DFT results

compound  space group  method  remark  result  experiment
Ti on top of InGaP₂ (001)  -  r2SCAN meta-GGA  -  interfacial energy γ -1.90 J m⁻²  -
F4̄3m AlP (110)/P4₂/mnm NiF₂ (110) stack, coincidence cell 2  -  r2SCAN+rVV10  -  work of separation W_sep 1.62 J m⁻²; shortest interatomic distance across the interface 1.72 Å; interface dipole -0.558 eV  -
R-3c Ga2O3(0001) on P3121 Se(10-10)  -  r2SCAN+rVV10  -  work of separation W_sep 0.542 J m⁻²; shortest interatomic distance across the interface 2.65 Å; interface dipole 1.13 eV  -
CuPd (110)/zircon-type ZrSiO₄ (100)  -  r2SCAN+rVV10  -  vertical distance across the interface 1.83 Å  -
F4̄3m ErAuSn (110)/P4̄m2 AlInP₂ (112) [zincblende (110)] heterointerface  -  r2SCAN+rVV10 with HSE06 band edges  4f levels left out  valence band offset E_v(ErAuSn) − E_v(AlInP₂) 1.41 eV; conduction band offset E_c(ErAuSn) − E_c(AlInP₂) -0.749 eV  -
P-3m1 Co2AlSi2(0001) on C2/c BiVO4(11-1)  -  r2SCAN+rVV10  this method failed a lab check: work of separation  work of separation W_sep 1.06 J m⁻²  -
Pnma Ca₂Sn (100) contacted by Fm3̄m Cu (100), coincidence cell 4  -  r2SCAN+rVV10 with HSE06 band edges  this method failed a lab check: a barrier's change between two metals on one substrate  n-type SBH 0.103 eV; p-type SBH 0.276 eV  -
MgWRh2  P4/mmm  r2SCAN meta-GGA  -  bulk elastic modulus 180 GPa  -
P63/mmc NiAs(10-10) on Pcca BiGaO3(001)  -  r2SCAN+rVV10 with HSE06 band edges  this method failed a lab check: a barrier's change between two metals on one substrate  n-type SBH 0.261 eV; p-type SBH 2.68 eV  -
In0.75Ga0.25As/In0.75Al0.25As on InP(001)  -  HSE06 + SOC  -  conduction band offset E_c(In₀.₇₅Al₀.₂₅As) − E_c(In₀.₇₅Ga₀.₂₅As) 0.308 eV; valence band offset E_v(In₀.₇₅Ga₀.₂₅As) − E_v(In₀.₇₅Al₀.₂₅As) 0.122 eV; calculated energy gap of In₀.₇₅Ga₀.₂₅As 0.448 eV; calculated energy gap of In₀.₇₅Al₀.₂₅As 0.878 eV  -
wolframite InTaO4  P2/c  r2SCAN meta-GGA  -  bulk elastic modulus 190 GPa  bulk modulus = 179 GPa (powder, X-ray diffraction under pressure)
R3̄c LaAlO₃ (011̄2)/Fd3̄m Si (100) stack, coincidence cell 3  -  r2SCAN+rVV10  -  shortest interatomic distance across the interface 1.65 Å  -
YInO₃/Y₀.₅Bi₀.₅Ga₀.₇₅Lu₀.₂₅O₃, strained to Y₀.₅Bi₀.₅Ga₀.₇₅Lu₀.₂₅O₃ (001)  -  a dielectric-dependent hybrid + SOC  -  valence band offset E_v(YInO₃) − E_v(Y₀.₅Bi₀.₅Ga₀.₇₅Lu₀.₂₅O₃) -0.678 eV; calculated energy gap of YInO₃ 4.90 eV; calculated energy gap of Y₀.₅Bi₀.₅Ga₀.₇₅Lu₀.₂₅O₃ 4.11 eV  -
4H-SiC channel with an a-Sc₀.₆Sn₀.₄O₁.₇ dielectric  -  r2SCAN with hybrid band edges  a learned potential made the glass; this method failed a lab check: barrier for electrons  conduction band offset E_c(Sc₀.₆Sn₀.₄O₁.₇) − E_c(4H-SiC) -0.397 eV  -
Fm-3m Al(100) on I4/mmm Ba3In2O6(001)  -  r2SCAN+rVV10 with HSE06 band edges  this method failed a lab check: a barrier's change between two metals on one substrate  n-type SBH -0.525 eV; p-type SBH 2.64 eV  -
Fd-3m Ge(110) on I-4 BAsO4(100)  -  r2SCAN+rVV10 with HSE06 band edges  -  valence band offset E_v(Ge) − E_v(BAsO₄) 6.27 eV; conduction band offset E_c(Ge) − E_c(BAsO₄) 0.192 eV  -
C2/m MnPS3(001) on R-3m Al4C3(0001)  -  r2SCAN+rVV10  -  work of separation W_sep 0.467 J m⁻²; shortest interatomic distance across the interface 2.83 Å; interface dipole -0.0736 eV  -
Ag₂InGaSe₄  I4̄, #82  r2SCAN meta-GGA  -  net spin moment 0.00 μB/atom  -
Ge0.6875Si0.3125/Ge, strained to Ge0.6875Si0.3125 (001)  -  HSE06 + SOC  -  conduction band offset E_c(Ge) − E_c(Ge0.6875Si0.3125) 0.0925 eV; valence band offset E_v(Ge0.6875Si0.3125) − E_v(Ge) -0.324 eV; calculated energy gap of Ge0.6875Si0.3125 0.931 eV; calculated energy gap of Ge 0.699 eV  -
Cmc21 Cs2Se3(110) on Pmn21 Ag3PSe4(010)  -  r2SCAN+rVV10 with HSE06 band edges  -  valence band offset E_v(Cs₂Se₃) − E_v(Ag₃PSe₄) 0.706 eV; conduction band offset E_c(Cs₂Se₃) − E_c(Ag₃PSe₄) 1.02 eV  -
P6₃/mmc Zr₃Al₃C₅ (0001)/Fm3̄m LaSb (100) stack  -  r2SCAN+rVV10  -  work of separation W_sep 1.36 J m⁻²; shortest interatomic distance across the interface 2.72 Å; Φ(Zr₃Al₃C₅) − Φ(LaSb) -1.13 eV  -
F4̄3m ZnS (110)/R3̄m SrUO₄ (112̄0) stack  -  r2SCAN+rVV10  -  work of separation W_sep 1.02 J m⁻²; shortest interatomic distance across the interface 1.97 Å; interface dipole 2.87 eV  -
P4₂/mnm IrO₂ (100)/Fm3̄m Cu (111) stack, coincidence cell 2  -  r2SCAN+rVV10  -  work of separation W_sep 2.54 J m⁻²; shortest interatomic distance across the interface 1.93 Å; Φ(IrO₂) − Φ(Cu) 1.19 eV  -
lanthanum copper oxyselenide  P4/nmm, #129  an optimally tuned hybrid with spin-orbit coupling  -  calculated band gap E_g 2.99 eV  band gap = 2.82 eV